Within r2SCAN, Ga2InSe3 (space group #8) is found to have an atomic volume of 27.4 Å³/atom.
Within r2SCAN+rVV10, MnMgBr6 (space group #148) is found to have a hole effective mass in the heaviest direction of 2.93 m₀, a VB1–VB2 splitting at the VBM of 0.20 eV, a minimum energy separation to the next conduction band for states near the CBM of 0.11 eV and a minimum splitting between the top two valence bands near the VBM of 0.10 eV.
Mo2AlTlO8 (space group #164) was studied in r2SCAN+rVV10, where its atomic volume equals 16.0 Å³/atom.
Within optB86b-vdW, Cd5Te4I2 (space group P-4m2) is found to have a total magnetic moment per atom of 0.00 μB per atom.
Within r2SCAN, Sn2CuLi2 (space group #164) is found to have an atomic volume of 18.8 Å³/atom.
Yb2Tl (space group Pnma) was studied in PBEsol, at 300 K with vibrations, where its V(300 K) from PBEsol including phonons equals 28.69 Å³/atom. Measurements on it find a volume of 31.13 Å³/atom (diffraction).
Within HSE06, PbCuScS3 (space group P21/m) is found to have a calculated lowest direct bandgap of 1.98 eV.
ThCuTlTe3 (space group #63) (gap: HSE06, wavelength: 589, thickness: 500) was studied in r2SCAN+rVV10 with independent particles and HSE06's gap, where its polarization anisotropy of the absorption onset equals 0.20 eV, its α(589 nm) equals 2.08 per μm, its photovoltaic efficiency limit for an absorber thickness of 500 nm equals 20.9 % and its IPA optical dielectric constant equals 9.73.
Rh3H8 (space group #221) was studied in PBEsol, where its electron-phonon-coupling-weighted log-average phonon energy equals 38.0 meV, its London penetration depth λL in the clean limit equals 68 nm, its clean-limit coherence length equals 30 nm, its Fermi-surface variation of the superconducting energy gap Δ equals 47 % and its electron–phonon coupling constant times mean square phonon energy equals 4591 meV².
Within PBEsol, Cu4Na3Se4 (space group #10) is found to have an E_form of -0.56 eV atom⁻¹.
TlLiI2 (space group #140) (temperature: 300) was studied in self-consistent phonons (a learned potential corrected by PBEsol, on DFT's structure as the potential relaxed it when warm), where its lowest static phonon frequency in the supercell at 300 K from SCPH with a PBEsol-corrected machine-learning potential equals 16 cm^-1, its static frequency ω of the lowest-lying unit-cell-doubling phonon at T = 300 K by SCPH on a PBEsol-corrected potential equals 18 cm^-1, its static frequency of the lowest zone-center optical phonon at 300 K (SCPH, PBEsol-corrected potential) equals 23 cm^-1, its anharmonicity measure σ at 300 K (SCPH, PBEsol-corrected potential) equals 0.44, its volume per atom at 300 K (SCPH, PBEsol-corrected ML potential) equals 32.90 Å³/atom and its F_vib(300 K) from SCPH with a PBEsol-corrected MLIP equals -81.6 meV per atom.
Ba3AsBr3 (space group #221) was studied in r2SCAN+rVV10, where its density equals 4.25 g/cm^3, its energy relative to the most stable decomposition products equals 48 meV per atom and its energy of cohesion equals 4.16 eV atom⁻¹.